Hg3OCl4 (P213): calculated and measured properties

### Volume
| source | value | notes |
|---|---|---|
| r²SCAN+rVV10 | 24.23 Å³/atom | calculated |
| r2SCAN | 25.26 Å³/atom | calculated |
| lab | 24.81 Å³/atom | diffraction |